Simulation summary

Task: estimate the GGA-PBEsol result for Ca2Hf2SiCl5 (Immm, No. 71).
Answer: calculated density 4.805 g/cc, mean NN distance 2.620 Å, cell length a 3.835 Å, b 7.363 Å, c-axis lattice parameter 15.73 Å and average Ca-site bond length (7 nearest neighbors) 2.852 Å

Q: What does GGA-PBE give for B3 beryllium sulfide (uniaxial strain ε = -1% along [001])?
A: The calculated density is 2.362 g/cc, the mean NN distance is 2.109 Å, the minimum distance from Be to its nearest neighbors is 2.109 Å, the maximum first-shell bond length around beryllium is 2.109 Å and the mean transverse normal strain is 0.284 %.
Experiment gives unstrained BeS (ZnS type, F-43m) a density of 2.36 g/cm³.

Task: estimate the GGA-PBEsol result for TiMoC2 (R-3m, No. 166).
Answer: calculated density 6.988 g/cc, mean NN distance 2.147 Å, cell length a 3.033 Å, c-axis lattice parameter 15.02 Å and average Ti-site bond length (6 nearest neighbors) 2.142 Å

Task: estimate the GGA-PBEsol result for MnCo3 (Pm-3m) (remark: not the ground state; doubtful).
Answer: calculated density 9.678 g/cc, mean NN distance 2.413 Å, cell length a 3.413 Å and minimum Co–neighbor distance d_min 2.413 Å

Task: estimate the GGA-PBEsol result for BiAlSb2 (P-4m2, No. 115).
Answer: calculated density 5.624 g/cc, mean NN distance 2.769 Å, cell length a 4.516 Å, c-axis lattice parameter 6.941 Å and average Bi-site bond length (4 nearest neighbors) 3.033 Å

Task: estimate the GGA-PBE result for Ir2PtNiAl4 (Pm, No. 6).
Answer: calculated density 11.07 g/cc, mean NN distance 2.516 Å, cell length a 5.239 Å, b 4.041 Å, c-axis lattice parameter 5.566 Å and conventional-cell β 108.3 °

Task: estimate the GGA-PBE result for LaAl2BiO6 (R32, No. 155).
Answer: calculated density 7.430 g/cc, mean NN distance 2.028 Å, cell length a 5.414 Å, c-axis lattice parameter 13.15 Å and average Al-site bond length (6 nearest neighbors) 1.928 Å

Q: What does GGA-PBE give for CuCaAlAs2 (Pmmm)?
A: The calculated density is 3.577 g/cc, the mean NN distance is 2.649 Å, the cell length a is 3.746 Å, the b is 4.928 Å, the c-axis lattice parameter is 7.054 Å and the average Cu-site bond length (4 nearest neighbors) is 2.546 Å.

Q: What does GGA-PBEsol give for TaGeSi (Pmc21)?
A: The calculated density is 9.846 g/cc, the mean NN distance is 2.561 Å, the cell length a is 3.384 Å, the b is 8.859 Å, the c-axis lattice parameter is 6.338 Å and the average Ta-site bond length (9 nearest neighbors) is 2.705 Å.

Q: What does GGA-PBEsol give for ScCu2 (I4/mmm, No. 139)?
A: The calculated density is 6.531 g/cc, the mean NN distance is 2.645 Å, the cell length a is 3.254 Å, the c-axis lattice parameter is 8.261 Å and the average Cu-site bond length (10 nearest neighbors) is 2.691 Å.

Task: estimate the GGA-PBEsol result for NiSc2SnO6 (P-6m2, No. 187).
Answer: calculated density 5.159 g/cc, mean NN distance 1.974 Å, cell length a 3.486 Å, c-axis lattice parameter 11.11 Å and average Sc-site bond length (7 nearest neighbors) 2.229 Å

Q: What does GGA-PBEsol give for La2FeAlO6 (R-3, No. 148)?
A: The calculated density is 6.651 g/cc, the mean NN distance is 2.013 Å, the cell length a is 5.472 Å, the c-axis lattice parameter is 13.19 Å and the average Fe-site bond length (6 nearest neighbors) is 2.003 Å.

Task: estimate the r²SCAN result for LaAlPb (I41md).
Answer: calculated density 7.348 g/cc, mean NN distance 2.933 Å, cell length a 4.599 Å, c-axis lattice parameter 15.95 Å and average Pb-site bond length (3 nearest neighbors) 2.656 Å

Task: estimate the GGA-PBEsol result for C3Si (P3m1, No. 156).
Answer: calculated density 3.306 g/cc, mean NN distance 1.640 Å, cell length a 2.815 Å, c-axis lattice parameter 9.389 Å and average C-site bond length (4 nearest neighbors) 1.713 Å

Q: What does LDA give for PtNiGeSi (Pmn2_1, No. 31)?
A: The calculated density is 10.62 g/cc, the mean NN distance is 2.382 Å, the cell length a is 3.478 Å, the b is 5.485 Å, the c-axis lattice parameter is 5.809 Å and the average Pt-site bond length (10 nearest neighbors) is 2.607 Å.

Q: What does GGA-PBE give for CdZnSe2 (R-3m, No. 166)?
A: The calculated density is 6.492 g/cc, the mean NN distance is 2.743 Å, the cell length a is 3.919 Å, the c-axis lattice parameter is 19.37 Å and the average Cd-site bond length (6 nearest neighbors) is 2.858 Å.

Q: What does GGA-PBEsol give for Cd4TeSe3 (P-43m)?
A: The calculated density is 5.694 g/cc, the mean NN distance is 2.667 Å, the cell length a is 6.192 Å and the average Cd-site bond length (4 nearest neighbors) is 2.682 Å.

Q: What does GGA-PBE give for PbBi (P4/mmm, No. 123) (-1% (110) biaxial strain)?
A: The calculated density is 10.74 g/cc.

Q: What does r²SCAN give for HfIrSi (P-62m, No. 189)?
A: The calculated density is 14.12 g/cc, the mean NN distance is 2.558 Å, the cell length a is 6.416 Å, the c-axis lattice parameter is 3.947 Å and the average Ir-site bond length (12 nearest neighbors) is 2.802 Å.

Q: What does GGA-PBE give for Pb2ZnSTe2 (P3m1, No. 156)?
A: The calculated density is 5.889 g/cc, the mean NN distance is 2.800 Å, the cell length a is 4.156 Å, the c-axis lattice parameter is 14.46 Å and the average Pb-site bond length (4 nearest neighbors) is 3.191 Å.

Task: estimate the GGA-PBE result for Be12Hf (I4/mmm, No. 139).
Answer: calculated density 4.053 g/cc, mean NN distance 2.184 Å, cell length a 7.473 Å, c-axis lattice parameter 4.206 Å and average Hf-site bond length (20 nearest neighbors) 2.741 Å

Task: estimate the GGA-PBEsol result for GaAl3N4 (Cm, No. 8) (Cm site ordering, fraction of unlike pairs = 46%).
Answer: calculated density 4.014 g/cc, mean NN distance 1.897 Å, cell length a 10.09 Å, b 6.258 Å, c-axis lattice parameter 7.402 Å and conventional-cell β 132.9 °

Q: What does GGA-PBE give for In2Al4AsPSb4 (P3m1, No. 156)?
A: The calculated density is 4.389 g/cc, the mean NN distance is 2.618 Å, the cell length a is 4.351 Å, the c-axis lattice parameter is 21.47 Å and the average In-site bond length (4 nearest neighbors) is 2.767 Å.

Task: estimate the GGA-PBE result for Mg3ZrSn2O9 (P-3m1, No. 164).
Answer: calculated density 4.368 g/cc, mean NN distance 2.069 Å, cell length a 5.760 Å, c-axis lattice parameter 7.217 Å and average Mg-site bond length (12 nearest neighbors) 2.819 Å

Q: What does GGA-PBEsol give for wurtzite indium antimonide (P6_3mc, No. 186)?
A: The calculated density is 5.671 g/cc, the mean NN distance is 2.821 Å, the cell length a is 4.598 Å, the c-axis lattice parameter is 7.566 Å and the average Sb-site bond length (4 nearest neighbors) is 2.823 Å.
Measurements on InSb (P63mc) find a = 4.571, c = 7.522 Å (nanostructure, X-ray diffraction). Measurements on InSb (zincblende, F-43m) find a density of 5780 kg/m³ (298 K).

Task: estimate the GGA-PBE result for CSiO4 (C222_1, No. 20).
Answer: calculated density 2.726 g/cc, mean NN distance 1.434 Å, cell length a 6.338 Å, b 6.342 Å, c-axis lattice parameter 6.310 Å and average C-site bond length (4 nearest neighbors) 1.392 Å

Q: What does GGA-PBE give for Hf2VWSi4 (Pmmm)?
A: The calculated density is 9.352 g/cc, the mean NN distance is 2.571 Å, the cell length a is 3.647 Å, the b is 4.572 Å, the c-axis lattice parameter is 7.497 Å and the average W-site bond length (12 nearest neighbors) is 2.777 Å.

Task: estimate the GGA-PBEsol result for PdCoSn2 (Pnnm, No. 58).
Answer: calculated density 9.209 g/cc, mean NN distance 2.608 Å, cell length a 5.344 Å, b 6.922 Å, c-axis lattice parameter 3.927 Å and average Co-site bond length (10 nearest neighbors) 2.901 Å

Q: What does PBE+D3(BJ) give for SbB5N6 (P-6m2)?
A: The calculated density is 3.265 g/cc, the mean NN distance is 1.653 Å, the cell length a is 2.861 Å, the c-axis lattice parameter is 18.64 Å and the average Sb-site bond length (3 nearest neighbors) is 1.652 Å.

Task: estimate the PBE+D3(BJ) result for NbMoS4 (P-3m1, No. 164).
Answer: calculated density 4.896 g/cc, mean NN distance 2.431 Å, cell length a 3.224 Å, c-axis lattice parameter 23.90 Å and average Nb-site bond length (6 nearest neighbors) 2.449 Å

Task: estimate the r²SCAN result for delafossite ScAgO2 (R-3m).
Answer: calculated density 5.531 g/cc, mean NN distance 2.086 Å, cell length a 3.213 Å, c-axis lattice parameter 18.62 Å and average Sc-site bond length (6 nearest neighbors) 2.121 Å
When ScAgO2 (R-3m) is measured, a = 3.211, c = 18.538 Å (3-layer polytype, powder).

Q: What does GGA-PBEsol give for KHgSb (P6_3mc, No. 186)?
A: The calculated density is 5.166 g/cc, the mean NN distance is 3.020 Å, the cell length a is 4.819 Å, the c-axis lattice parameter is 11.56 Å and the average Hg-site bond length (3 nearest neighbors) is 2.790 Å.